First-principles data

Q: What does DFT (PBEsol) give for AlNi (space group C2/m)?
A: The average volume per atom is 12.6 Å³/atom.
Measurements on AlNi (Pm-3m) find a volume of 11.96 Å³/atom (diffraction).

Q: What does r2SCAN meta-GGA give for Ag1 Cu2 Sn4 (space group R-3m)?
A: The average volume per atom is 21.4 Å³/atom.

Q: What does DFT (PBEsol) give for YNi4InAl2 (space group R-3m)?
A: The average volume per atom is 15.3 Å³/atom.

Q: What does r2SCAN meta-GGA give for Si2 W3 (space group P4/mbm) (+1% biaxial strain parallel to (001))?
A: The average volume per atom is 14.4 Å³/atom.